Formula & Symmetry & System & experimental value & Method & Remark & Result \\
\hline
Zn₄AsPN₆ & Cm & - & - & HSE03 & - & theoretical bandgap energy 3.3 eV \\
HfSiS₄ & I4₁/amd & - & - & MACE-MPA-0 (machine-learned potential) & - & Hill-averaged shear modulus GH 30.10 GPa; Young's modulus (Voigt–Reuss–Hill average) 80.27 GPa; second-order elastic constant C11 112.5 GPa; second-order elastic constant C12 37.75 GPa; second-order elastic constant C13 71.81 GPa; second-order elastic constant C33 182.2 GPa \\
NbTiSe₄ & P2/m & - & - & MS0 & doubtful: it includes the strain energy of another functional's geometry & ΔEf -1.0 eV atom⁻¹ \\
PbGe4S2Se3 & R3m & - & - & PBEsol & doubtful: the gap is so narrow that the bands may be inverted & mh* (harmonic average over directions) 0.198 m_0 \\
Sc₂C & P3̄m1 & +1% equibiaxial strain in (0001) & - & PET-OMat-S (machine-learned potential) & - & volume per atom 18 A^3/atom \\
Ca2ThTeS3 & Amm2 & - & - & HSE06 & doubtful: it includes the strain energy of another functional's geometry & ΔE_mix vs. Cmmm Ca₂ThTe₄ and Cmmm Ca₂ThS₄ 13.19 meV/atom \\
WAl₂O₆ & P3̄1m & under biaxial strain of -3.6% in the (0001) plane, other dimensions fixed & - & r2SCAN & - & strain-induced change in total energy 51.99 meV/atom; avg. in-plane stress (+ = tension) -26.91 GPa \\
black P & Cmce & - & volume 19.03 Å³/atom (293 K, diffraction) & vdW-DF2 & - & volume per atom 23 A^3/atom \\
GaAlIn₂Te₃Se & Cm & - & - & MS0 & doubtful: it includes the strain energy of another functional's geometry & ΔE_mix vs. Cm In₂AlGaSe₄ and Cm In₂AlGaTe₄ -1.652 meV/atom \\
LaCaSe₂ & R3̄m & - & - & SevenNet-l3i5 (machine-learned potential) & without LO-TO splitting & highest Γ-point phonon frequency 182 cm-1 \\
SnGe6C & P3m1 & +0.75% uniaxial strain along [0001] & - & r2SCAN & - & cell length a 3.899 Å; c-axis lattice parameter 13.12 Å; calculated density 5.443 g/cm^3; avg. NN distance rNN 2.329 Å; smallest first-neighbour distance of carbon 2.031 Å; longest C–neighbour distance in the first coordination sphere 2.031 Å \\
Ag₂Hf & P6/mmm & fixed HfCu₂ cell & - & PBEsol & - & electronic DOS in a window of about ±0.2 eV centered on the Fermi energy 0.481 states/eV per atom; mean Fermi speed 5.568 10⁵ m/s; direction-averaged Drude plasma frequency 5.615 eV; in-plane Drude plasma frequency 5.171 eV; c-axis unscreened plasma energy 6.412 eV; (ρλ)_avg over directions 10.17 10⁻¹⁶ Ω m² \\